DFT results

compound  symmetry  case  functional  remark  volume per atom [Å^3/atom]  measured
Ge2STe  Cm  -2.25% biaxial strain in the (100) plane  DFT (LDA)  -  22  -
LaScO3  C2/m, no. 12  -  MACE-MPA-0 (machine-learned potential)  -  17  LaScO3 (Pnma): volume = 13.31 Å³/atom (diffraction)
HfZr2Nb2N5  R3m, no. 160  at a pressure of 16 GPa  DFT-r2SCAN  -  11  -
Mn2PBr  R3m  at 6 GPa  rev-vdW-DF2  -  17  -
HfZrSi2O8  I-4m2  -2.4% uniaxial strain along [100]  DFT-PBEsol  -  11  -
SnGeSe2  Pmn21  -  DFT (LDA)  -  23  -
Cd2Mg2ZnTe5  R3m, no. 160  -  DFT (LDA)  -  32  -
rock-salt GaN  Fm-3m, no. 225  -  DFT (LDA)  -  9  GaN (P63mc): volume = 11.52 Å³/atom (diffraction)
FePt2Ni9  P4/mmm  -  EAM (force field)  -  11  -
Ti2TaNbO8  Pm, no. 6  +2.4% (100) biaxial strain  DFT-PBEsol  -  11  -
Ce2YLuO6  P3m1, no. 156  -  DFT-PBEsol  -  14  -
MoSeTe  P-3m1, no. 164  -  PBE+D3(BJ)  -  22  -
SrAl4  I4/mmm, no. 139  +1.6% (100) biaxial strain  PET-MAD-S 1.6 (machine-learned potential)  -  23  -
LaNi3  R-3m  +0.5% biaxial strain in the (0001) plane  CHGNet 0.3.0 (machine-learned potential)  -  15  unstrained LaNi3 (R-3m): volume = 15.56 Å³/atom (diffraction)
TiWAl6  C2/m, no. 12  uniaxial [010] strain of +1.5%  PET-MAD-S 1.6 (machine-learned potential)  -  15  -
WCrSb2  P-6m2  -  MACE-MPA-0 (machine-learned potential)  not the ground state; doubtful: it relaxed to a cell whose proportions differ from the given one's by over 8%  20  -
Y6ScInN8  C2/m, no. 12  -  DFT (LDA)  -  13  -
tetragonal InTe  I4/mcm, no. 140  -  WC  -  31  InTe (Fm-3m): volume = 29.22 Å³/atom (diffraction)
YScB2S6  R-3, no. 148  -  DFT-r2SCAN  -  21  -
Li2Nb4O11  C2/m  at 6 GPa  PBE+D3(BJ)  -  12  -
AlB3N4  P-4m2, no. 115  -  DFT-PBE  -  7  -
In2GaAlO6  R3, no. 146  -1.6% (0001) biaxial strain  DFT-PBE  -  11  -
PbPt2S2Te  P-4m2  -  PET-OMAD-S (machine-learned potential)  -  24  -
SrFeCO2  P4/mmm, no. 123  uniaxial [001] strain of -4.5%  SevenNet-0 (machine-learned potential)  -  11  -
Hg2STe  P3m1, no. 156  -  PET-OMat-S (machine-learned potential)  -  32  -
TiWO5  Pmn21, no. 31  -  DFT-PBEsol  -  13  -
Cd4S2SeTe  Cm, no. 8  -2% (001) biaxial strain  Stillinger-Weber (force field)  -  27  -
TiZr2NbSi8  Pmm2, no. 25  -  MACE-MPA-0 (machine-learned potential)  -  16  -
HfCu  Pm-3m  -  DFT-PBEsol  -  16  -
CdSnSbBi  R3m, no. 160  -  DFT-PBEsol  -  36  -
SiCO4  C2, no. 5  at a pressure of 5 GPa  DFT-PBE  -  12  -
PtPdCo2Ge4  Pm, no. 6  -  DFT-PBE  -  15  -